DFT results

compound	symmetry	method	computed band gap [eV]	experimental value
Ba2SrLu4O9	R3, rhombohedral	r2SCAN	4.00	-
Cu2In2SO3	Cm, monoclinic	GW (G₀W₀@HSE06)	1.53	-
ScPO3	R3m, rhombohedral	MS1	4.10	-
ZnSnAs2	R3m, rhombohedral	r2SCAN+SOC	0.00	ZnSnAs2 (I-42d): band gap 0.7 eV (polycrystal, thermal gap from Arrhenius slope of high-temperature conductivity)